Simulation summary

S1 Si1 Zr1 in P4/nmm, tetragonal was studied in BLYP, where its volume per atom equals 18.2 Å³/atom. In experiments on it, the volume is 16.95 Å³/atom (diffraction).

Within GGA-PBE, the (110) surface of L10 NiZn in P4/mmm (11.5 Å film) is found to have a surface formation energy of 1.62 J/m^2.

V(C)× in C3 Ge1 Ta4 in P-43m, cubic (64 atoms per supercell) was studied in optB88-vdW, where its electronic DOS in a window of about ±0.4 eV centered on the Fermi energy equals 0.464 states/eV per atom.

PdNiSi2 in Pmn21 was studied in GGA-PBEsol, where its B0 equals 176 GPa.